First-principles data

PBE0 predicts that rock-salt lanthanum monophosphide in Fm3̄m (geometry: r2SCAN) has a computed minimum direct band gap of 1.10 eV.
HSE06 gives potassium orthotungstate (K₂WO₄) in C2/m a computed minimum direct band gap of 6.31 eV.
PBEsol-1/2 predicts that delta-dierbium trisulfide (geometry: r2SCAN) (remark: 4f levels left out) has a computed minimum direct band gap of 2.83 eV. Experiment gives it a band gap of 2.58 eV (monoclinic, single crystal).
r²SCAN+rVV10, corrected for spin-orbit coupling predicts that Ag7PbP3S12 in P21/c has a computed minimum direct band gap of 1.68 eV.
r²SCANh predicts that lithium gallium disulfide (LiGaS₂) in Pna2₁ has a computed minimum direct band gap of 4.33 eV. In experiments on it, the band gap is 3.93 eV (300 K, optical absorption).
BLYP predicts that MnPSe3 in R-3 (remark: it relaxed far from the starting structure) has a computed minimum direct band gap of 1.18 eV. Measurements on MnPSe3 (R-3) find a band gap of 2.27 eV (rhombohedral van der Waals layered, optical absorption).
G0W0 from HSE06 gives orthorhombic perovskite strontium metaplumbate (geometry: r2SCAN) a computed minimum direct band gap of 1.78 eV. Experimentally, it has a band gap of 1.76 eV (optical).
QSGW predicts that RbAuCl4 in C2/c (on the r2SCAN+rVV10 structure) has a computed minimum direct band gap of 5.44 eV.
r²SCAN+D3 gives LiI in Fm-3m a computed minimum direct band gap of 5.29 eV. As measured, LiI (Fm-3m) has a band gap of 6.1 eV (rock salt, mostly low-temperature values).
HSEsol predicts that Ag2 O2 Pd1 in Immm has a computed minimum direct band gap of 2.25 eV.
LDA gives delta-caesium lead triiodide a computed minimum direct band gap of 2.32 eV.
revPBE gives RTA (RbTiO(AsO₄)) in Pna2₁ a computed minimum direct band gap of 3.17 eV.
B3LYP predicts that Ga4 S7 Sn1 in Pc (geometry: r2SCAN) has a computed minimum direct band gap of 3.79 eV. In experiments on Ga4 S7 Sn1 (Pc), the band gap is 3.1 eV (monoclinic).
CAM-B3LYP predicts that In2 Na2 S6 Si1 in Cc (geometry: r2SCAN) has a computed minimum direct band gap of 6.20 eV. In the lab, In2 Na2 S6 Si1 (Cc) shows a band gap of 3.27 eV (monoclinic).
r²SCANh predicts that TlCr5Se8 in C2/m has a computed minimum direct band gap of 1.13 eV.
DD-RSH-CAM predicts that neodymium scandium oxide (NdScO₃) in Pnma (geometry: r2SCAN) (remark: 4f levels left out) has a computed minimum direct band gap of 7.49 eV. In the lab, NdScO3 (Pnma) shows a band gap of 5.52 eV (film, ellipsometry).
G0W0 from HSE06 predicts that sphalerite zinc telluride (at the r2SCAN+rVV10 geometry) has a computed minimum direct band gap of 2.82 eV. As measured, ZnTe (F-43m) has a band gap of 2.26 eV (298 K).
mTASK predicts that Cl2 Nb1 S2 in C2/m (at the r2SCAN+rVV10 geometry) has a computed minimum direct band gap of 2.12 eV.
HSEsol gives ilmenite nickel titanium trioxide a computed minimum direct band gap of 4.24 eV.
DD-r²SCANH with spin-orbit coupling gives vacancy-ordered double perovskite rubidium hexabromostannate(IV) in Fm3̄m (at the r2SCAN+rVV10 geometry) a computed minimum direct band gap of 3.37 eV.
LC-ωPBE gives caesium bismuth bromide perovskite (at the r2SCAN+rVV10 geometry) a computed minimum direct band gap of 7.43 eV. In the lab, Cs3Bi2Br9 (P-3m1) shows an optical gap of 2.66 eV (powder, diffuse reflectance).
optB86b-vdW gives Bi2Mo3O12 in P21/c a computed minimum direct band gap of 2.48 eV. When it is measured, the band gap is 2.88 eV.
vdW-DF2 gives Fe2 Ge3 in P4̄c2 a computed minimum direct band gap of 0.44 eV.
r²SCAN0 gives Ba3 Ge1 S5 in Pnma (at the r2SCAN+rVV10 geometry) a computed minimum direct band gap of 4.22 eV. As measured, Ba3 Ge1 S5 (Pnma) has a band gap of 3.0 eV (orthorhombic, single crystal).
G0W0 from r²SCAN gives Cs2 Cu1 Nb1 Se4 in Fddd (at the r2SCAN+rVV10 geometry) a computed minimum direct band gap of 3.12 eV.
optB88-vdW predicts that alpha-manganese(II) molybdate has a computed minimum direct band gap of 1.39 eV.
PBE+D3 gives zinc-blende cadmium(II) selenide a computed minimum direct band gap of 0.58 eV. In experiments on CdSe (F-43m), the band gap is 1.7 eV (sphalerite, 300 K, direct).
vdW-DF3-opt2 predicts that B20 iron monosilicide has a computed minimum direct band gap of 0.18 eV. Experimentally, it has a smallest direct gap of 0.07 eV (cubic FeSi (B20), single crystal, 7 K, spectroscopic ellipsometry).
mBJ predicts that trinickel tellurate (Ni₃TeO₆) in R3 (lattice parameters and atomic positions from r2SCAN+U) has a computed minimum direct band gap of 2.94 eV. When Ni3TeO6 (R3) is measured, the optical gap is 2.6 eV (roughly, the onset of strong interband transitions, at 4.2 and 300 K, from optical transmittance, on a single crystal).
PBE0 gives rock-salt SrTe in Fm-3m (on the r2SCAN+rVV10 structure) a computed minimum direct band gap of 3.94 eV. As measured, SrTe (Fm-3m) has a smallest direct gap of 3.6 eV (optical spectroscopy).
BLYP predicts that Cd1 Ce1 Cs1 Se3 in Cmcm has a computed minimum direct band gap of 0.47 eV. Experiment gives it a band gap of 2.4 eV (orthorhombic).
HISS gives In4 P6 S18 in P2₁/c (at the r2SCAN+rVV10 geometry) a computed minimum direct band gap of 3.13 eV.